At the DFT-PBEsol level, GeHf4Si3 (space group P2/m, #10) shows a density ρ of 10.45 g cm⁻³, an average nearest-neighbour interatomic distance of 2.703 Å, a cell length a of 4.713 Å, a unit-cell edge length b of 3.872 Å, a c-axis length of 7.602 Å and a ∠(a, c) of the conventional cell of 93.98 °.

At the DFT-PBE level, CNbTa (space group P-3m1, #164) (+1.5% (11-20) biaxial strain) shows a strain energy Es of 9.198 meV/atom and a mean in-plane stress σ∥ (positive = tensile) of 6.874 GPa.

At the HSE06@PBE level, BiKO6Zr2 (space group I-42m, #121) (external pressure of 4.5 GPa) shows a computed bandgap of 3.71 eV.

At the DFT (LDA) level, AgCuAl (space group P3m1) (+6.75% shear strain between [1-100] and [11-20]) shows a computed bandgap of 0.00 eV.

According to MACE-MPA-0 (machine-learned potential), Cu3IrTi2W2 (space group I4mm, #107) has a volume of 14.4 Å³ per atom.

At the PET-OMat-S+D3(BJ) (machine-learned potential) level, Bi3SbSeTe5 (space group Cm) (remark: without LO-TO splitting) shows an ω_max(Γ) of 159 cm^-1.

At the rev-vdW-DF2 level, Se4WZr (space group P3m1, #156) shows a D(E) averaged from about 0.2 eV below to about 0.2 eV above EF of 0.347 states/eV per atom.

At the DFT-PBEsol level, HfO8Ti3 (space group P2/m, #10) (-1.5% (001) biaxial strain) (remark: doubtful) shows an electron effective mass of 0.83 m0.

At the optB88-vdW level, NbS2 (space group P-3m1) (+2% biaxial strain in the (0001) plane) shows a min. optical phonon freq. at Γ (imag. as negative) of 172.8 cm^-1.

According to SevenNet-0 (machine-learned potential), S2Sn (space group I4/m, #87) (uniaxial [001] strain of +0.75%) has a strain energy Es of 0.227 meV/atom and a uniaxial stress (tension positive) of 0.337 GPa.

According to DFT-PBEsol, GeMg2O6Sn (space group R3, #146) has a cell length a of 5.132 Å, a c-axis length of 13.87 Å, a density ρ of 5.289 g cm⁻³ and an average nearest-neighbour interatomic distance of 1.959 Å.

At the PET-OMat-S (machine-learned potential) level, Ca3BiVO7 (space group I4mm) shows a volume of 14.5 Å³ per atom.

According to GW (G0W0 from PBE), rutile GeO2 (space group P42/mnm) (-3% biaxial strain in the (001) plane) has a computed bandgap of 3.47 eV. In experiments on unstrained GeO2 (rutile, P42/mnm), the band gap is 4.6 eV (single crystal, spectroscopic ellipsometry).

According to PET-OMat-S (machine-learned potential), AlNbRu4Ti2 (space group R-3m, #166) has a bulk modulus K of 211 GPa.

At the DFT-PBE level, PbSnSeTe (space group P4/mmm) (at 4 GPa) shows a volume of 29.8 Å³ per atom.

According to MACE-MPA-0 (machine-learned potential), HfMoS3 (space group P2_1/m, #11) (remark: without LO-TO splitting) has an ω_max(Γ) of 421 cm^-1.

According to DFT-PBEsol, GaInS3 (space group R3c, #161) (+3% (0001) biaxial strain) has a min. optical phonon freq. at Γ (imag. as negative) of 63.46 cm^-1.

At the DFT-PBE level, Cd6S3Se2Te (space group P4/mmm, #123) (external pressure of 2 GPa) (remark: doubtful) shows a D(E) averaged from about 0.4 eV below to about 0.4 eV above EF of 0.150 states/eV per atom.

At the DFT (LDA) level, rutile-type IrO2 (uniaxial [001] strain of -1%) shows a min. optical phonon freq. at Γ (imag. as negative) of 161.9 cm^-1.

According to HSE06@PBE, Al3As2GaP2 (space group Pmm2, #25) has a computed minimum direct band gap of 2.150 eV.

At the revPBE level, NaBi (space group P4/mmm) (at 0.5 GPa) (remark: without LO-TO splitting) shows an ω_max(Γ) of 153 cm^-1.

At the EAM (force field) level, Co2PdPt (space group C2/m, #12) shows a bulk modulus K of 224 GPa.

According to rev-vdW-DF2, WMoSe2Te2 (space group P3m1) (+3% biaxial strain in the (0001) plane, other dimensions held) has a computed bandgap of 0.31 eV.

At the GW (G0W0 from PBE) level, HfPtS4 (space group P2/m) shows a computed bandgap of 1.55 eV.

At the DFT-PBE level, W3Ag (space group P2/m) (-3% uniaxial strain along [010]) shows a D(E) averaged from about 0.2 eV below to about 0.2 eV above EF of 0.617 states/eV per atom, a strain energy Es of 5.657 meV/atom and a uniaxial stress (tension positive) of -3.464 GPa.

At the PET-OMAD-S (machine-learned potential) level, Cd3Pd (space group Pm-3m, #221) (uniaxial [001] strain of -3%) shows a strain energy Es of 1.121 meV/atom and a uniaxial stress (tension positive) of -0.679 GPa.

According to DFT-PBEsol, a sheet of FeGaO2Cl2 (remark: doubtful) has an ionization energy of 6.65 eV.

According to DFT (r2SCAN), TiW (space group P21/m) (+1% biaxial strain in the (001) plane) (remark: without LO-TO splitting) has an ω_max(Γ) of 268 cm^-1.

At the r2SCAN+rVV10 level, GaN (space group P-6m2, #187) shows a min. optical phonon freq. at Γ (imag. as negative) of -108.3 cm^-1.

At the DFT-PBEsol level, Al2PSb (space group R3m) (+2.4% shear strain between [1-100] and [11-20]) (remark: doubtful) shows an electron effective mass of 0.16 m0.

At the PET-OMAD-S (machine-learned potential) level, CHfNTa (space group P4/mmm, #123) shows a volume of 11.2 Å³ per atom.

According to PET-OMAD-S (machine-learned potential), B1 LaP has a GH of 20.14 GPa, a Hill Young's modulus EH of 54.97 GPa, a C11 of 151.6 GPa, a C12 of 25.65 GPa, a C44 of 7.02 GPa and a ν (Hill average) of 0.364.